* SrRu$_3$O$_6$(001) surface (space group No. 12): r2SCAN work function Φ 1.21 eV
* Fe2Al5 (space group P63/mmc), (11-20) surface: r2SCAN work function Φ 4.20 eV
* La2Mn2Ni15 (space group R-3m), (10-11) surface: r2SCAN work function Φ 3.61 eV
* TiW$_2$B$_4$(110) surface (space group No. 51): r2SCAN work function Φ 4.56 eV
* AgHgAl(10$\bar{1}$2) surface (space group No. 164): r2SCAN work function Φ 4.21 eV
* Fe$_2$MnAl(110) surface (space group No. 139): r2SCAN work function Φ 4.26 eV
* Ta2VB4 (space group Immm), (112) surface: r2SCAN work function Φ 4.42 eV
* orthorhombic SrIrO$_3$(001) surface: r2SCAN work function Φ 3.36 eV [measured: SrIrO3 (orthorhombic perovskite, Pnma): work function 5.3 eV (film, XPS secondary electron cut-off)]